DFT results

DFT-PBEsol predicts that Be3ZnS2Se2 [R3m] has a formation energy of -0.85 eV per atom.
DFT-r2SCAN predicts that CdHg3SSe3 [Pm, No. 6] has a formation energy of -0.37 eV per atom.
DFT (LDA) gives ScSeH [P-6m2, No. 187] a formation energy of -1.44 eV per atom.
DFT-PBEsol predicts that Zr2Si3C4Ge [I-4m2, No. 119] has a formation energy of 0.11 eV per atom.
DFT-r2SCAN predicts that InAl4PSb4 [I-4, No. 82] has a formation energy of -0.33 eV per atom.
SevenNet-0+D3(BJ) (machine-learned potential) predicts that Ca3AlO4F [I4/mcm, No. 140] has a formation energy of -3.26 eV per atom.
DFT-HSE06 gives InGa3As3Sb [P3m1, No. 156] a formation energy of -0.34 eV per atom.
DFT-PBEsol predicts that KTlCu2Br4 [I222] has a formation energy of -0.83 eV per atom.
DFT (LDA) gives SbP3O4F4 [P1, No. 1] (remark: doubtful: it includes the strain energy of another functional's geometry) a formation energy of -1.98 eV per atom.
rSCAN predicts that NaIrTe2 [P-3m1, No. 164] (remark: doubtful: it includes the strain energy of another functional's geometry) has a formation energy of -0.60 eV per atom.
DFT (LDA) predicts that GaAl2N3 [Cmc21, No. 36] has a formation energy of -1.37 eV per atom.
DFT-r2SCAN predicts that YbWF6 [Fm-3m, No. 225] has a formation energy of -3.03 eV per atom.
DFT-PBEsol predicts that D0c Pt3Al has a formation energy of -0.71 eV per atom. Measurements on Pt3Al (P4/mbm) find a formation enthalpy of -280 kJ/mol, or -0.7255 eV/atom (quoted from the de Boer 1988 and Pretorius 1991 compilations).
DFT (LDA) gives ScVO4 [P2/c, No. 13] (remark: doubtful: it includes the strain energy of another functional's geometry) a formation energy of -3.19 eV per atom.
MACE-MPA-0 (machine-learned potential) predicts that Ca2Al3InO8 [Pm, No. 6] has a formation energy of -2.86 eV per atom.
r2SCAN+D3(BJ) predicts that Sb4Te4SeS [P2/m] has a formation energy of -0.20 eV per atom.
DFT-HSE06 predicts that TaNiTi2 [P4/mmm] has a formation energy of -0.16 eV per atom.
r2SCAN+rVV10 predicts that P2Se3 [P21/m, No. 11] has a formation energy of 0.02 eV per atom.
DFT-PBEsol predicts that YZrIn [P63/mmc] has a formation energy of -0.28 eV per atom.
DFT-PBEsol predicts that Cs3Au2Cl [Immm, No. 71] has a formation energy of -0.74 eV per atom.
DFT-HSE06 gives YMg2Si2 [C2/m, No. 12] (remark: doubtful: it includes the strain energy of another functional's geometry) a formation energy of -0.40 eV per atom.
DFT-PBEsol predicts that Tl2AgIrCl6 [P-3m1, No. 164] has a formation energy of -0.73 eV per atom.
optB86b-vdW predicts that LiCa2NTe [P4/mmm, No. 123] (remark: doubtful: it includes the strain energy of another functional's geometry) has a formation energy of -1.21 eV per atom.
DFT (LDA) predicts that MoPd2 [Immm, No. 71] (remark: doubtful: it includes the strain energy of another functional's geometry) has a formation energy of -0.15 eV per atom.
DFT (LDA) gives In6N5As [P31m, No. 157] a formation energy of -0.13 eV per atom.
PET-OMAD-S+D3(BJ) (machine-learned potential) predicts that HgZn2SeTe2 [Imm2, No. 44] has a formation energy of -0.28 eV per atom.
PET-OMat-S+D3(BJ) (machine-learned potential) predicts that MgIn2Se4 [I-42m, No. 121] has a formation energy of -0.72 eV per atom.
mBEEF predicts that SrAu4Sb [F-43m, No. 216] has a formation energy of -0.47 eV per atom.
PET-OMAD-S (machine-learned potential) gives BaGaSb [P3m1, No. 156] a formation energy of -0.67 eV per atom.
DFT-PBEsol gives CdAlSbSe [R3m] a formation energy of -0.37 eV per atom.
vdW-DF3-opt2 gives wurtz-stannite Cu2HgSiS4 (remark: doubtful: it includes the strain energy of another functional's geometry) a formation energy of -0.48 eV per atom.
DFT-PBEsol gives L12 AuTi3 a formation energy of -0.28 eV per atom.